formula & symmetry & functional & result & expt. \\
\hline
Ni$_{15}$Cr$_2$Y$_2$ & R-3m & r²SCAN & magnetisation 0.30 T; spin polarisation at Fermi level -59 % & - \\
Mn$_3$ZnO$_{10}$ & P1 & r²SCAN+U+rVV10 & magnetisation 0.53 T & - \\
U$_2$BiO$_2$ & I4/mmm & r²SCAN & magnetisation 0.57 T; spin polarisation at Fermi level 100 % & - \\
ZnTi$_6$Sb & Pm-3 & r²SCAN & magnetisation 0.099 T; spin polarisation at Fermi level 8 % & - \\
Rb2TlMo3F12 & C2/m & r²SCAN+U & magnetisation 0.10 T & - \\
Co3Cr3Te2O16 & Cm & r²SCAN+U & magnetisation 0.32 T & - \\
Pu$_2$NpK$_2$S$_6$ & C2/m & r²SCAN+rVV10 & magnetisation 0.48 T & - \\
K4Pu3TiS8 & R-3m & r²SCAN+rVV10 & magnetisation 0.46 T & - \\
Ni$_3$Cs$_4$O$_6$ & P-1 & r²SCAN+U & magnetisation 0.089 T & - \\
V$_2$RuBaO$_8$ & C2/m & r²SCAN & magnetisation 0.13 T & - \\
AlMnCr$_2$ & F-43m & r²SCAN & magnetisation 0.80 T; spin polarisation at Fermi level 50 % & - \\
Fe$_5$USi$_3$ & P4/mmm & r²SCAN & magnetisation 0.80 T; spin polarisation at Fermi level -29 % & - \\
GaFeCrV & F-43m & r²SCAN & magnetisation 0.81 T; spin polarisation at Fermi level -3 % & - \\
FeO(O2)(SO4) & P-1 & r²SCAN+rVV10 & magnetisation 0.20 T; spin polarisation at Fermi level 100 % & - \\
RbUS2 & R-3m & r²SCAN+rVV10 & magnetisation 0.31 T; spin polarisation at Fermi level 100 % & - \\
SnLa$_6$O$_{12}$ & P-1 & r²SCAN & magnetisation 0.075 T; spin polarisation at Fermi level -99 % & - \\
GaFeMn$_2$ & Imm2 & r²SCAN & magnetisation 0.21 T; spin polarisation at Fermi level -40 % & GaFeMn2 (tetragonal Heusler (D0_22-type), I4/mmm): saturation moment per atom = 0.1775 μB (5 K, magnetometry) \\
IrCuPbO$_5$ & C2/m & r²SCAN+U & magnetisation 0.11 T; spin polarisation at Fermi level 2 % & - \\
Ti$_4$La$_3$BaO$_{12}$ & P1 & r²SCAN+U & magnetisation 0.14 T & - \\
TaRhCoO$_6$ & P4$_2$nm & r²SCAN+U & magnetisation 0.13 T; spin polarisation at Fermi level -100 % & - \\
MoWPuNaO$_8$ & I-4 & r²SCAN & magnetisation 0.37 T & - \\
CeHTe & P6$_3$/mmc & r²SCAN & magnetisation 0.17 T & - \\